formula	space group	functional	ΔHf [eV atom⁻¹]	expt.
Li4GeS4	Pnma, orthorhombic	vdW-DF3-opt2	-1.13	-
chalcopyrite AgGaS2	-	BLYP	-0.55	formation enthalpy = -302.8 kJ/mol (298 K, EMF)
sodalite-type Ca4Al6WO16	I-43m, cubic	GGA-PBEsol	-2.96	-
Gd(NO3)(OH)2	P2_1, monoclinic	r²SCAN+rVV10	-1.66	-
BaSnS2	P2_1/c, monoclinic	MS2	-1.43	-
CuAl2O4 spinel	-	r2SCAN meta-GGA	-2.51	formation enthalpy = -1823 kJ/mol, or -2.6984 eV/atom (298 K)
CsBiGeS4	P2_1/c, monoclinic	revPBE+D3	-0.73	-
gamma-CsPbI3	Pnma, orthorhombic	r²SCAN+D4	-1.18	formation enthalpy = -538.9 kJ/mol (solution calorimetry in DMSO)